Calculated properties

Al2PAs [P-4m2] by rSCAN → computed smallest direct gap 1.796 eV
cubic BiO₆Pb₂Ta [Fm3̄m] by HSEsol → computed smallest direct gap 1.834 eV
orthorhombic HfN₄Si₂ [Imma] by PBE0 → computed smallest direct gap 2.551 eV
GeBiSb3S7 [P3m1] by DFT (LDA) (remark: doubtful: the gap is so narrow that the bands may be crossed or inverted) → computed smallest direct gap 0.091 eV
zinc-blende carborundum by DFT (LDA) → computed smallest direct gap 4.495 eV; vs experimental value: smallest direct gap 6.0 eV (3C, 298 K)
tetragonal tin(II) oxide, under biaxial strain of +1% in the (001) plane by r2SCAN+rVV10 → computed smallest direct gap 2.159 eV; vs experimental value: unstrained SnO (P4/nmm): smallest direct gap 2.5 eV
theta-aluminum(III) oxide [C2/m], under biaxial strain of +2% in the (001) plane by WC → computed smallest direct gap 4.196 eV; vs experimental value: unstrained Al2O3 (α (sapphire), R-3c): band gap 8.8 eV
NaSbSeTe, sheet by DFT-PBEsol → computed smallest direct gap 0.476 eV
cubic indium monophosphide [F4̄3m] by PBE0 → computed smallest direct gap 1.813 eV; vs experimental value: band gap 1.35 eV (300 K)
trigonal Te [P3121], +1.5% uniaxial strain along [11-20] by PBE+rVV10L (remark: doubtful: the gap is so narrow that the bands may be crossed or inverted) → computed smallest direct gap 0.097 eV; vs experimental value: unstrained Te (trigonal, P3121): band gap 0.32 eV (quoted from earlier literature)
In3GaSe3S, sheet, -2.4% biaxial strain in its plane by DFT-r2SCAN → computed smallest direct gap 2.334 eV
rutile (titanium(IV) oxide) by PBE0 → computed smallest direct gap 4.048 eV; vs experimental value: smallest direct gap 3.2 eV (rutile)
3R-WSe2 [R3m] by GFN1-xTB (tight binding) → computed smallest direct gap 2.025 eV; vs experimental value: WSe2 (P63/mmc): smallest direct gap 1.62 eV (300 K, piezoreflectance)
Al2S3 [P-3m1], on the lattice of Al2Se3 by PBE+D3(BJ) → computed smallest direct gap 1.556 eV; vs experimental value: unstrained Al2S3 (P61): band gap 4.1 eV
low quartz (silicon(IV) oxide) by HSEsol → computed smallest direct gap 7.940 eV; vs experimental value: SiO2 (P42/mnm): optical gap 8.75 eV (single crystal, 290 K, optical absorption threshold)
Ta2O5 [Cmmm], +3% uniaxial strain along [001] by HSE06@PBE → computed smallest direct gap 4.253 eV; vs experimental value: unstrained Ta2O5 (Amm2): band gap 4.0 eV (powder, diffuse reflectance)